| Crystal | Symmetry | Case | observed | Theory | Remark | Result |
|---|---|---|---|---|---|---|
| cubic ordered Mg0.75Zn0.25Te | P-43m | (111)-plane biaxial strain: +2% | - | PET-OMat-S+D3(BJ) (machine-learned potential) | - | strain-induced change in total energy 5.396 meV per atom; mean in-plane stress (negative in compression) 1.332 GPa |
| rhombohedral hafnium tantalum niobium silicide HfTa2Nb2Si5 | R3m | - | - | DFT-r2SCAN | - | computed energy band gap 0.00 eV |
| orthorhombic tin titanium tantalum oxide Sn2TiTaO6 | Pmm2 | (001)-plane biaxial strain: +1% | - | SevenNet-l3i5 (machine-learned potential) | - | mean atomic volume 13.5 Å^3/atom |
| cubic Fe (elemental iron) | Im-3m | - | ordered moment = 2.2 μB (bcc, for Fe, 0 K, neutron diffraction) | DFT (LDA) | - | density of electronic states g(E) within roughly 0.2 eV on either side of the Fermi level 1.051 states/eV per atom; average band velocity magnitude at EF 4.199 10⁵ m/s; spin polarisation near the Fermi level 29.51 %; largest local spin magnetic moment μ_spin 1.903 μ_B |
| rhombohedral Bi1 Ga1 Sb2 Te6 | R3m | - | - | DFT (LDA) | - | ΔEf -0.14 eV atom⁻¹ |
| orthorhombic N3 Na1 Si2 | Cmc21 | applied [100]–[001] shear of +3.38% | - | HSE06@PBE | - | computed energy band gap 5.71 eV |
| Gd2SiMoO8 | I-4 | -0.75% biaxial strain in the (001) plane | - | DFT-PBEsol | - | mean atomic volume 11.7 Å^3/atom |
| VSe2 | - | sheet | - | DFT-HSE06 | doubtful: this k-mesh is coarse for a metal | electron work function 4.87 eV |
| trigonal Cd1 S1 Se1 Zn1 | P3m1 | (0001)-plane biaxial strain: -1.5% | Cd0.5Zn0.5S0.5Se0.5 (wurtzite, P63mc): band gap = 2.45 eV (film, 300 K, optical transmission) | PBE0 | - | computed energy band gap 2.44 eV |
| Sn2Ge2TeO | P4mm | - | - | MACE-MPA-0 (machine-learned potential) | - | ΔEf -0.11 eV atom⁻¹ |
| 2H-CuScO2 | P63/mmc | - | CuScO2 (phase not stated): band gap = 3.5 eV | r2SCANh | - | computed energy band gap 3.40 eV |
| cubic magnesium zinc scandium oxide MgZnSc4O8 | F-43m | - | - | DFT-PBEsol | without LO-TO splitting | maximum zone-center phonon frequency (no LO-TO splitting) 619 cm^-1 |